First-principles data

[GGA-PBEsol] trigonal Ti10Si6C (space group #162): V/N = 14.2 Å³/atom
[GGA-PBEsol] orthorhombic AuUCsTe3 (space group #63): V/N = 33.9 Å³/atom
[rVV10] trigonal GeBi2Sb2Se7 (space group #164): V/N = 28.2 Å³/atom
[GGA-PBEsol] hexagonal beta-CuCNS, uniaxial strain ∥ [11-20]: -4.5%: V/N = 16.3 Å³/atom; vs experiment: unstrained CuCNS (Pbca): volume = 16.53 Å³/atom (diffraction)
[rev-vdW-DF2] CI4 (space group I-42m): V/N = 36.6 Å³/atom
[MACE-MPA-0 (machine-learned potential)] orthorhombic ZnCu2GeS4 (space group #40): V/N = 19.3 Å³/atom
[PET-OMat-S (machine-learned potential)] cubic MgCu4Zr (space group #216): V/N = 14.6 Å³/atom
[GGA-PBEsol] monoclinic ordered Mg0.25Cd0.25Zn0.5O (space group #6), -1% (010) biaxial strain: V/N = 12.8 Å³/atom
[CHGNet 0.3.0 (machine-learned potential)] tetragonal CoCeGeH (space group #129), -0.8% (110) biaxial strain (remark: doubtful: it relaxed to a cell whose proportions differ from the given one's by over 8%): V/N = 14.4 Å³/atom; vs experiment: unstrained CoCeGeH (P4/nmm): volume = 15.78 Å³/atom (diffraction)
[PET-MAD-S 1.6+D3(BJ) (machine-learned potential)] trigonal GaSrSiH (space group #156): V/N = 18.3 Å³/atom; vs experiment: volume = 19.00 Å³/atom (diffraction)
[LDA] Sc2S2Se (space group R-3m): V/N = 20.8 Å³/atom
[LDA] tetragonal Ni3FeMn2 (space group #123) (remark: doubtful): V/N = 10.1 Å³/atom
[r²SCAN] monoclinic ordered SbGaS0.5Te2.5 (space group #8): V/N = 35.9 Å³/atom
[PET-OMat-S (machine-learned potential)] monoclinic SnPb2MgS4 (space group #12): V/N = 24.3 Å³/atom
[SevenNet-l3i5 (machine-learned potential)] Ba2SrSn3O9 (space group Cmmm): V/N = 14.4 Å³/atom
[GGA-PBEsol] BaAlGeH (space group P3m1), +0.5% uniaxial strain along [0001]: V/N = 20.7 Å³/atom; vs experiment: unstrained BaAlGeH (P3m1): volume = 21.32 Å³/atom (300 K, diffraction)